Calculated properties

C40 VSi2 (P6422); a learned potential, at 300 K with vibrations, on a structure that the potential relaxed and DFT didn't; volume at 300 K with vibrations by a learned potential: 12.75 Å³ per atom; vs experimental value: volume 12.82 Å³/atom (diffraction)